Simulation summary

In experiments on unstrained LiO2Y (P21/c), the volume is 12.87 Å³/atom (diffraction). monoclinic LiO2Y (-1.2% uniaxial strain parallel to [010]) was studied in PET-OMAD-S (machine-learned potential), where its V/N equals 12.7 Å3/atom.

When SZn (P63mc) is measured, the volume is 19.81 Å³/atom (diffraction). 2H-SZn was studied in revPBE, where its V/N equals 20.8 Å3/atom.

C4GePb5 (space group #44) was studied in DFT-PBEsol, where its V/N equals 20.6 Å3/atom.

Within DFT-r2SCAN, K3Nb2O9Ta (space group #38) (biaxial ε_∥ = +3%, (100) plane) is found to have a V/N of 13.5 Å3/atom.